r²SCAN gives η-AuSn₄ (Ccce) (orthorhombic Aea2 starting geometry) a mean atomic volume of 25.5 Å^3/atom. When AuSn4 (Aea2) is measured, the volume is 24.84 Å³/atom (diffraction).

r²SCAN predicts that ScInS2 (R3m) has a mean atomic volume of 22.7 Å^3/atom.

PET-OMat-S (machine-learned potential) gives Be₂SnSiPAs₃ (P1) a mean atomic volume of 20.3 Å^3/atom.

GGA-PBEsol predicts that SnPTe₃ (P2₁/m) has a mean atomic volume of 29.1 Å^3/atom.

PET-OMat-S (machine-learned potential) predicts that Ag2Al (Pmmn) has a mean atomic volume of 17.2 Å^3/atom.

GGA-PBEsol predicts that SrSnO₃ (P4/mbm) has a mean atomic volume of 13.3 Å^3/atom. In experiments on SrSnO3 (Pnma), the volume is 13.13 Å³/atom (diffraction).

GGA-PBEsol gives YCu₂AlGa (I4mm) (P = 5 GPa) a mean atomic volume of 16.2 Å^3/atom.

GGA-PBEsol predicts that Y₃ScO₆ (R3) (uniaxial strain ε = +1.6% along [0001]) has a mean atomic volume of 13.6 Å^3/atom.

r²SCAN gives SrScAgTe₃ (Cmcm) a mean atomic volume of 29.5 Å^3/atom.

HSE predicts that Ag₇Pb₃ (C2/m) has a mean atomic volume of 21.1 Å^3/atom.

PET-OMat-S (machine-learned potential) gives Cs₂AgAuCl₆ (I4/mmm) (uniaxial strain ε = +0.8% along [001]) a mean atomic volume of 32.4 Å^3/atom. Measurements on unstrained Cs2AgAuCl6 (I4/mmm) find a volume of 29.98 Å³/atom (diffraction).

PET-MAD-S 1.6 (machine-learned potential) predicts that MgCd₃SeTe₃ (Amm2) has a mean atomic volume of 33.2 Å^3/atom.

GGA-PBEsol gives Ta₂Ir₅Rh (Amm2) a mean atomic volume of 14.6 Å^3/atom.

AFQMC gives B2 MgO (P = 16 GPa) a mean atomic volume of 8.3 Å^3/atom. As measured, MgO (Fm-3m) at ambient pressure has a volume of 9.34 Å³/atom (300 K, diffraction).

MACE-MPA-0 (machine-learned potential) predicts that chalcopyrite CuAlSe2 (I-42d) (+1.5% biaxial strain in the (100) plane) has a mean atomic volume of 22.5 Å^3/atom. Experimentally, unstrained CuAlSe2 (I-42d) has a volume of 21.54 Å³/atom (diffraction).

MACE-MPA-0 (machine-learned potential) gives LiHTe (Pmc21) a mean atomic volume of 23.1 Å^3/atom.

GGA-PBEsol gives InHF₂ (P6₃/mmc) a mean atomic volume of 18.6 Å^3/atom.

HSE predicts that UMn2Ge2 (I4/mmm) (+1.2% biaxial strain in the (001) plane) (remark: doubtful) has a mean atomic volume of 19.8 Å^3/atom. In the lab, unstrained UMn2Ge2 (I4/mmm) shows a volume of 17.12 Å³/atom (diffraction).

rev-vdW-DF2 gives BPH₅Br (Cmc2₁) a mean atomic volume of 13.9 Å^3/atom.

MACE-MPA-0 (machine-learned potential) gives TaMo3 (Immm) a mean atomic volume of 16.3 Å^3/atom.

r²SCAN-L gives IrCu₃Al₆ (P3m1) a mean atomic volume of 15.0 Å^3/atom.

r²SCAN gives MgCoPt2B (P4/mmm) a mean atomic volume of 13.2 Å^3/atom.

HSEsol gives BeZn3S4 (P-43m) a mean atomic volume of 17.9 Å^3/atom.

SevenNet-0 (machine-learned potential) gives Pb₃ZrTi₂O₉ (P4/mmm) (P = 3 GPa) a mean atomic volume of 13.2 Å^3/atom.